TiV2O4 in Cmmm
functional: r2SCAN+U
volume: 11.1 Å³/atom

PbCa6O8 in No. 225
functional: r2SCAN
volume: 14.7 Å³/atom

Mn2O3 (manganese(III) oxide) in No. 61
functional: r2SCAN+U
volume: 10.6 Å³/atom
experiment: volume 10.43 Å³/atom (diffraction)

ilmenite-type sodium niobate
functional: r2SCAN+rVV10
volume: 12.6 Å³/atom
experiment: volume 12.83 Å³/atom (diffraction)

Nb16SrBa7O48 in No. 42
functional: r2SCANh
volume: 13.7 Å³/atom

IrHf6N4 in No. 63
functional: r2SCAN
volume: 13.8 Å³/atom

KLuGe2O6 in C2/c
functional: r2SCAN
volume: 14.0 Å³/atom

BaZn2B2O6 in No. 19
functional: HSE06
volume: 12.8 Å³/atom
experiment: volume 12.63 Å³/atom (diffraction)

TaW4N6 in P63/mcm
functional: r2SCAN
volume: 10.7 Å³/atom

Ca2SnO4 (calcium orthostannate) in No. 55
functional: r2SCAN+rVV10
volume: 12.9 Å³/atom
experiment: volume 13.02 Å³/atom (diffraction)

Hf2B in No. 166
functional: r2SCAN
volume: 17.7 Å³/atom

CdAg4Si2S7 in No. 9
functional: r2SCAN
volume: 21.8 Å³/atom